First-principles data

(0 0 1)-oriented trirutile-type MgTa2O6 surface, 13.8 Å thick film; HSE06@PBE; calculated band gap: 4.7 eV [lab value: MgTa2O6 (P42/mnm): optical gap = 4.28 eV (at an unstated temperature, from the absorption edge in transmission, on a single crystal)]
(1 0 0)-oriented ordered In0.4Ga0.6As surface (space group C2, monoclinic), 18.5 Å thick film; MACE-MPA-0 (machine-learned potential); surface energy: 0.7 J/m2